Calculations on Cs6O2ClBr in Cmmm (on the lattice of Rb6O2ClBr) with CAM-B3LYP yield a calculated band gap of 4.9 eV.
Calculations on HfS$_{6}$Sn$_{3}$Te$_{2}$ in No. 156 with HSE06+D3(BJ) yield a calculated band gap of 0.0 eV.
Calculations on La2SnBr2 in R-3m with DFT-LDA yield a calculated band gap of 0.2 eV.
With HSE06 hybrid DFT, we obtain for As$_{2}$Cu$_{2}$Lu in No. 164 a calculated band gap of 0.0 eV.
Calculations on MgZnC in P4222 with r2SCAN0 yield a calculated band gap of 2.1 eV.
With r2SCAN+rVV10, we obtain for Br$_{2}$Cl$_{2}$CsLu in No. 160 (under 1 GPa) a calculated band gap of 4.8 eV.
Calculations on HfCuIr2Co2Al2 in P-4m2 (+3% biaxial strain in the (001) plane, other dimensions held) with BLYP yield a calculated band gap of 0.0 eV.
Calculations on LiO$_{3}$Ta in No. 127 with GLLB-SC yield a calculated band gap of 4.8 eV. In the lab, LiO3Ta (R3c) shows a band gap of 4.6 eV.
With SCAN, we obtain for HfS$_{2}$Se$_{4}$Zr$_{2}$ in No. 156 ((0001) plane strained biaxially by +0.75%) a calculated band gap of 0.8 eV.
Calculations on GePd$_{4}$Pt$_{4}$Si$_{3}$ in No. 107 with HISS yield a calculated band gap of 0.0 eV.
Calculations on Ba$_{6}$CuMg in No. 139 with HSE06 hybrid DFT yield a calculated band gap of 0.0 eV.
With HSE06 hybrid DFT, we obtain for zincblende GaSb ((001) plane strained biaxially by -1.6%) a calculated band gap of 0.7 eV. In experiments on unstrained GaSb (F-43m), the band gap is 0.67 eV (direct).
With BEEF-vdW, we obtain for 1T'-TaTe2 in C2/m (at 6 GPa) a calculated band gap of 0.0 eV. As measured, TaTe2 (C2/m) at ambient pressure has a band gap of 0 eV (metallic, no gap).
Calculations on LuO$_{7}$Ti$_{2}$Y in No. 5 with HSE06 hybrid DFT yield a calculated band gap of 5.6 eV.
With SCAN+rVV10, we obtain for PtS$_{8}$Sn$_{2}$Ti in No. 8 (lattice parameters set to TiSn$_{2}$PtSe$_{8}$ values) (remark: doubtful: the gap is so narrow that the bands may be crossed or inverted) a calculated band gap of 0.1 eV.
With DFT (PBEsol), we obtain for RhRuZr$_{6}$ in No. 139 ((001) plane strained biaxially by -1.2%) a calculated band gap of 0.0 eV.